Calculated properties

r²SCAN+D3(BJ) predicts that a two-dimensional crystal of monoclinic WSeS [No. 12] (N = 2 layers) has a CBM depth below vacuum of 3.76 eV.
GGA-PBE predicts that a (0 1 0)-oriented monoclinic Ge2N2O surface [No. 9] (10.8 Å thick layer) has a theoretical bandgap of 1.90 eV.
As measured, NaBr (Fm-3m) has a volume of 26.65 Å³/atom (305 K, diffraction). GGA-PBEsol gives rock-salt NaBr [No. 225] a cell volume per atom of 26.0 Å3/atom.
PBE+D3(BJ) gives the (001) surface of BiSb [P2/m] (19.2 Å film) (remark: doubtful: it includes the strain energy of another functional's geometry) an E_surf of 0.53 J/m^2.
GGA-PBEsol gives the neutral silicon vacancy (V_Si) (next to 3 Si) in rhombohedral tin silicide SnSi7 [No. 146] (Si-rich limit, 32-atom supercell) a defect formation energy of 0.99 eV.
r²SCAN predicts that a neutral Ru-on-Ta antisite in Ti2TaNbRu4 [R-3m] (32-atom cell) has an avg. 1NN radial relaxation around the defect (+ outward, − inward) of 0.118 Å and a greatest distance moved by any host atom of 0.206 Å.
PW91 gives orthorhombic SnTi3 an average DOS within approximately ±0.2 eV of the Fermi level of 0.935 states/eV per atom.
GGA-PBE predicts that tetragonal Nb4CN2 [No. 119] has an average DOS within approximately ±0.4 eV of the Fermi level of 0.451 states/eV per atom.
GGA-PBEsol predicts that Ge2Si3C3Sn2 [P3m1] has a lattice parameter a of 3.587 Å and a unit-cell parameter c of 14.90 Å.
GGA-PBEsol gives the (0001) facet of hexagonal Ir3Pt intermetallic [No. 194] (4.5 Å thick layer) an E_surf of 2.18 J/m^2.
GGA-PBE predicts that zinc-blende SiGe (remark: doubtful: it includes the strain energy of another functional's geometry) has a ΔHf of 0.03 eV per atom.
r²SCAN gives the (001) surface of rock-salt PbSe [Fm-3m] (18.5 Å film) an E_surf of 0.22 J/m^2.
GGA-PBEsol gives a (0 0 1)-oriented tetragonal NiLaBN surface [No. 129] (14.9 Å thick layer) an E_vac − EF of 2.23 eV.
Measurements on SiO2 (amorphous) find an ionisation energy of 9.4 eV. r²SCAN gives the (0001) facet of quartz (SiO2) [No. 152] (9.1 Å thick layer) an ionization potential (IP) of 8.73 eV.
PET-OMAD-S (machine-learned potential) predicts that In3AlN4 [Pm] has a cell volume per atom of 14.1 Å3/atom.
Experiment gives bulk InTlS2 (C2/c) a band gap of 2.2 eV (indirect). HSE06@PBE gives a (1 0 0)-oriented TlSe-type InTlS2 surface (7.7 Å thick layer) a theoretical bandgap of 1.99 eV.
GGA-PBEsol predicts that a (11-20)-oriented rhombohedral platinum cobalt oxide PtCoO2 surface [No. 166] (5.6 Å thick layer) has an E_vac − EF of 4.92 eV.
PBE0@PBE gives a (0 1 0)-oriented monoclinic Ga3P2As surface [No. 8] (17.5 Å thick layer) a theoretical bandgap of 2.29 eV.
r²SCAN gives a two-dimensional crystal of Ge2SeS a CBM depth below vacuum of 3.09 eV.
revTPSS gives a (11-20)-oriented rhombohedral Zn2STe surface [No. 160] (4.0 Å thick layer) (remark: doubtful: it includes the strain energy of another functional's geometry) an E_surf of 0.18 J/m^2.
GGA-PBEsol gives a (11-20)-oriented rhombohedral TiSiC2 surface [No. 160] (6.3 Å thick layer) a theoretical bandgap of 0.76 eV.
MACE-MPA-0 (machine-learned potential) predicts that AlIn3Sb3N [R3m] has a ΔHf of -0.04 eV per atom.
GGA-PBE predicts that the (11-20) surface of InGa2Al2Sb5 [R3m] (6.6 Å film) has a CBM depth below vacuum of 4.54 eV.
GGA-PBEsol predicts that the (11-20) surface of CoNiSi4 [R-3m] (3.8 Å film) has an E_vac − EF of 4.73 eV.
GGA-PBEsol gives a phosphorus substitutional on tellurium (P_Te) in cubic Rb2Te (site fraction 1/8) a total magnetic moment per cell of 1 Bohr magnetons and a max. atomic spin moment ms of 0.676 Bohr magnetons.
In experiments on InSb (F-43m), the volume is 34.12 Å³/atom (diffraction). GGA-PBE predicts that orthorhombic indium antimonide InSb [No. 59] has a cell volume per atom of 28.6 Å3/atom.
GGA-PBE gives tetragonal barium copper nickel arsenide BaCuNiAs2 [No. 119] a ΔHf of -0.57 eV per atom.
r²SCAN gives the neutral oxygen vacancy (V_O) in a sheet of magnesium titanium oxide MgTiO3 (supercell of 30 atoms) (remark: doubtful) an ionization potential (IP) of 3.21 eV.
PET-OMat-S (machine-learned potential) predicts that orthorhombic titanium vanadium oxide TiVO4 [No. 26] has a K0 of 65 GPa.
GGA-PBEsol gives the (010) surface of monoclinic HfO2 [P21/c] (5.1 Å film) an ionization potential (IP) of 3.76 eV.
r²SCAN predicts that the neutral bismuth vacancy (V_Bi) (site 2 of 3) in trigonal PtBi2 intermetallic [No. 157] (supercell of 27 atoms) has an avg. 1NN radial relaxation around the defect (+ outward, − inward) of -0.013 Å and a greatest distance moved by any host atom of 0.219 Å.
When Sn (I41/amd) is measured, the volume is 27.06 Å³/atom (298 K, diffraction). GFN1-xTB (tight binding) predicts that hexagonal diamond Sn [P63/mmc] has a cell volume per atom of 34.5 Å3/atom.